{"compound": "orthorhombic GaAl4PAs4", "space_group": "No. 44", "system": "pressurized to 1.5 GPa", "method": "DD-RSH-CAM", "theoretical band-gap energy [eV]": 2.3}
{"compound": "tetragonal ScPd5Sb (scandium palladium antimonide)", "space_group": "No. 123", "system": "using the ScPd5As cell parameters", "method": "DFT (r2SCAN)", "mean distance to the closest neighbouring atom [Å]": 2.626, "Sb-site bond length averaged over the 8 nearest neighbours [Å]": 2.581}
{"compound": "orthorhombic ZrNb2C2 (zirconium niobium carbide)", "space_group": "No. 71", "method": "hybrid DFT (HSE06)", "V/N [Å³ per atom]": 14}
{"compound": "tetragonal MgZn3O4 (magnesium zinc oxide)", "space_group": "No. 115", "method": "vdW-DF2", "theoretical lowest direct bandgap [eV]": 1.172, "experiment": "Mg0.25Zn0.75O (alloy, wurtzite, P63mc): band gap 3.8 eV (film, 300 K, optical absorption)"}
{"compound": "trigonal TiSnPtSe6 (titanium tin platinum selenide)", "space_group": "No. 149", "method": "r2SCAN+rVV10", "V/N [Å³ per atom]": 24}
{"compound": "rhombohedral Ta2ZnC (tantalum zinc carbide)", "space_group": "No. 166", "method": "TM", "formation energy from the elements [eV atom⁻¹]": -0.4}
{"compound": "triclinic intermetallic Co3Pt6NiPd2", "space_group": "No. 2", "method": "DFT (PBEsol)", "formation energy from the elements [eV atom⁻¹]": 0.0}
{"compound": "trigonal Cd2Hg4STe5", "space_group": "No. 156", "system": "uniaxial strain ε = +1% along [1-100]", "method": "PET-MAD-S 1.6 (machine-learned potential)", "remark": "without LO-TO splitting", "highest-frequency Γ mode without LO–TO splitting [cm-1]": 255}
{"compound": "Nb5W3", "space_group": "P4/mmm", "method": "DFT-LDA", "V/N [Å³ per atom]": 17}
{"compound": "D03 Fe3Ga", "method": "DFT (r2SCAN)", "lowest zone-centre optic mode frequency (negative when imaginary) [cm-1]": 181.2}
{"compound": "α-calcium difluoride", "system": "uniaxial strain ε = -1.5% along [110]", "method": "PET-OMat-S (machine-learned potential)", "average lattice thermal conductivity at 300 K [W m⁻¹ K⁻¹]": 7.394, "mean phonon thermal conductivity κ_ph at 300 K, excluding phonon-isotope scattering [W m⁻¹ K⁻¹]": 7.421, "experiment": "unstrained CaF2 (Fm-3m): thermal conductivity 9.7 W/(m K)"}
{"compound": "orthorhombic NaLiCl2 (sodium lithium chloride)", "space_group": "No. 38", "method": "DFT (r2SCAN)", "density [g/cm³]": 1.765, "mean distance to the closest neighbouring atom [Å]": 2.602, "average bond length from Li to its 5 closest atoms [Å]": 2.640, "average bond length from Na to its 5 closest atoms [Å]": 2.640}
{"compound": "monoclinic Zn3Cd2S2Te3", "space_group": "No. 8", "method": "hybrid DFT (HSE06)", "density [g/cm³]": 5.269, "mean distance to the closest neighbouring atom [Å]": 2.521, "a-axis lattice constant [Å]": 22.16, "cell parameter along the b axis [Å]": 4.250, "c-axis length [Å]": 6.030, "angle between the a and c axes of the conventional cell [degrees]": 105.6}
{"compound": "orthorhombic Na2Se (disodium selenide)", "space_group": "No. 43", "method": "EV93", "orientationally averaged electronic relative permittivity ε_r,∞": 3.859, "n_avg (long-wavelength limit, mean over directions)": 1.964}
{"compound": "rhombohedral MgInGaHfO6", "space_group": "No. 146", "method": "AK13", "orientationally averaged effective hole mass (harmonic average) [mₑ]": 2.563}
{"compound": "tetragonal Ag2ScGe (silver scandium germanide)", "space_group": "No. 123", "method": "PET-OMat-S (machine-learned potential)", "isotropic shear modulus μ (Hill approximation) [GPa]": 22.08, "Young's modulus E in the Hill approximation [GPa]": 60.61, "c11 [GPa]": 109.0, "c12 [GPa]": 97.27, "c13 [GPa]": 55.38, "c33 [GPa]": 96.35}
{"compound": "Na2InGaSe4", "space_group": "I-42m", "method": "DFT-LDA", "theoretical band-gap energy [eV]": 0.7}
{"compound": "hexagonal intermetallic Zr2Ga", "space_group": "No. 194", "method": "MACE-MPA-0 (machine-learned potential)", "lowest zone-centre optic mode frequency (negative when imaginary) [cm-1]": 69.70}
{"compound": "ZrCoSi", "space_group": "P4/nmm", "method": "PBEsol+DMFT", "largest long-lived d-shell local moment in the paramagnetic state [μ_B]": 0.171, "largest instantaneous d-shell magnetic moment [μ_B]": 1.393, "quasiparticle mass enhancement 1/Z": 1.170}
{"compound": "monoclinic Te2O2SeS", "space_group": "No. 6", "method": "DFT (r2SCAN)", "remark": "doubtful: it includes the strain energy of another functional's geometry", "mixing energy relative to TeOSe and TeOS in the P21/m structure [meV atom⁻¹]": 2.641}
{"compound": "hexagonal WTi5C6 (tungsten titanium carbide)", "space_group": "No. 187", "method": "hybrid DFT (HSE06)", "theoretical band-gap energy [eV]": 0.0}
{"compound": "V4MnOs5", "space_group": "Amm2", "method": "DFT (PBEsol)", "electronic DOS in a window of about ±0.4 eV centered on the Fermi energy [states/eV per atom]": 0.901, "isotropic shear modulus μ (Hill approximation) [GPa]": 135.6, "Young's modulus E in the Hill approximation [GPa]": 355.1, "largest normal-mode wavenumber at the simulation cell's Brillouin-zone center [cm-1]": 309.3, "mixing energy relative to V2Mn3 and V2Os3 in the I4/mmm structure [meV atom⁻¹]": -20.98, "Poisson's ratio from the Hill-averaged bulk and shear moduli": 0.310}
{"compound": "trigonal Mg3Mn2HgTe6 (magnesium manganese mercury telluride)", "space_group": "No. 156", "method": "r2SCAN+rVV10", "remark": "not the ground state", "V/N [Å³ per atom]": 33}
{"compound": "monoclinic K2S2O5", "space_group": "No. 11", "method": "DFT (PBEsol)", "remark": "without LO-TO splitting", "highest-frequency Γ mode without LO–TO splitting [cm-1]": 1149}